First-principles data

Ru2NiCu5 (C2/m) (at 20 GPa) was studied in r2SCAN, where its lattice parameter along the a axis equals 5.334 Å, its lattice constant b equals 8.287 Å, its lattice constant c equals 4.774 Å, its volumetric mass density equals 10.74 g/cc, its average nearest-neighbor distance ⟨d_NN⟩ equals 2.387 Å and its minimum distance from Ni to its nearest neighbors equals 2.387 Å.

Within PBEsol, monoclinic Co₂Fe₅ (C2/m) (-1.5% strain applied along the [010] axis) is found to have a lattice parameter along the a axis of 8.902 Å, a lattice constant b of 2.757 Å, a lattice constant c of 6.305 Å, a volumetric mass density of 8.612 g/cc, an average nearest-neighbor distance ⟨d_NN⟩ of 2.415 Å and a minimum distance from Fe to its nearest neighbors of 2.415 Å.

Ti5WCo4 (P4/mmm) (at 10 GPa) was studied in r2SCAN, where its lattice parameter along the a axis equals 2.984 Å, its lattice constant c equals 14.49 Å, its volumetric mass density equals 8.480 g/cc, its average nearest-neighbor distance ⟨d_NN⟩ equals 2.542 Å, its minimum distance from Ti to its nearest neighbors equals 2.505 Å and its longest center-to-vertex distance in the Ti coordination polyhedron equals 3.186 Å.

BaZnInGa2 (Imm2) was studied in r2SCAN, where its lattice parameter along the a axis equals 4.569 Å, its lattice constant b equals 4.589 Å, its lattice constant c equals 11.35 Å, its volumetric mass density equals 6.377 g/cc and its average nearest-neighbor distance ⟨d_NN⟩ equals 2.824 Å.

Within HSE06, orthorhombic PbSeSnTe (Pmm2) (-1% strain applied along the [100] axis) is found to have a lattice parameter along the a axis of 4.369 Å, a lattice constant b of 6.284 Å, a lattice constant c of 9.164 Å, a volumetric mass density of 7.029 g/cc, an average nearest-neighbor distance ⟨d_NN⟩ of 2.994 Å and a minimum distance from Te to its nearest neighbors of 3.060 Å.

Within r2SCAN, W5Mo3 (P4/mmm) is found to have a lattice parameter along the a axis of 3.161 Å, a lattice constant c of 12.66 Å, a volumetric mass density of 15.85 g/cc and an average nearest-neighbor distance ⟨d_NN⟩ of 2.738 Å.

Experimentally, C10H2F4O2S (P-1) has a = 5.802 Å (single crystal, 120 K, single-crystal X-ray diffraction, on the paper's own axes). Within r2SCAN+D3(BJ), C10H2F4O2S (P-1) (at 4 GPa) is found to have a lattice parameter along the a axis of 5.318 Å, a volumetric mass density of 2.335 g/cc, an average nearest-neighbor distance ⟨d_NN⟩ of 1.305 Å, a minimum distance from S to its nearest neighbors of 1.708 Å, a longest center-to-vertex distance in the S coordination polyhedron of 1.710 Å and a volumetric strain of -15.24 %.

Within r2SCAN, tetragonal InPd₅Sc₄ (P4/mmm) is found to have a lattice parameter along the a axis of 3.282 Å, a lattice constant c of 16.53 Å, a volumetric mass density of 7.711 g/cc and an average nearest-neighbor distance ⟨d_NN⟩ of 2.836 Å.

In the lab, In2Te3 (sphalerite, F-43m) shows a density of 5.8 g/cm³ (high-temperature form). tetragonal In₂Te₃ (I4₁md) was studied in PBEsol, where its lattice parameter along the a axis equals 8.044 Å, its lattice constant c equals 12.56 Å, its volumetric mass density equals 5.003 g/cc and its average nearest-neighbor distance ⟨d_NN⟩ equals 2.763 Å.

MoCo5Pt6 (Immm) was studied in PBEsol, where its lattice parameter along the a axis equals 3.764 Å, its lattice constant b equals 7.441 Å, its lattice constant c equals 11.32 Å, its volumetric mass density equals 16.36 g/cc, its average nearest-neighbor distance ⟨d_NN⟩ equals 2.628 Å and its minimum distance from Mo to its nearest neighbors equals 2.631 Å.

hexagonal KO₂Y (P6₃/mmc) was studied in r2SCAN, where its lattice parameter along the a axis equals 3.452 Å, its lattice constant c equals 12.43 Å, its volumetric mass density equals 4.141 g/cc and its average nearest-neighbor distance ⟨d_NN⟩ equals 2.425 Å.

Ca4SnTe5 (I4/mmm) (at 4.5 GPa) was studied in r2SCAN, where its lattice parameter along the a axis equals 4.382 Å, its lattice constant c equals 31.07 Å, its volumetric mass density equals 5.104 g/cc, its average nearest-neighbor distance ⟨d_NN⟩ equals 3.097 Å, its minimum distance from Te to its nearest neighbors equals 3.095 Å and its longest center-to-vertex distance in the Te coordination polyhedron equals 3.116 Å.